{"compound": "chalcopyrite magnesium silicon arsenide", "method": "r²SCAN+rVV10", "mean atomic volume [Å^3/atom]": 23.1}
{"compound": "Sr₃Nb₄O₁₂", "space_group": "Im-3", "method": "r²SCAN", "mean atomic volume [Å^3/atom]": 13.4}
{"compound": "CaPdBN", "space_group": "P4/nmm", "method": "r²SCAN", "mean atomic volume [Å^3/atom]": 13.5}
{"compound": "CsCu₅Se₃", "space_group": "Pmma", "method": "r²SCAN", "mean atomic volume [Å^3/atom]": 20.6, "observed": "volume 20.49 Å³/atom (300 K, diffraction)"}
{"compound": "CdAlBiTe", "space_group": "Pca2₁", "method": "r²SCAN", "mean atomic volume [Å^3/atom]": 33.5}
{"compound": "MgNi₅B₂", "space_group": "Immm", "method": "r²SCAN", "mean atomic volume [Å^3/atom]": 10.4}
{"compound": "Mg₂In₇", "space_group": "P-31m", "method": "r²SCAN", "mean atomic volume [Å^3/atom]": 24.9}
{"compound": "Cu2HgSiTe2Se2", "space_group": "Fmm2", "method": "r²SCAN+rVV10", "mean atomic volume [Å^3/atom]": 24.9}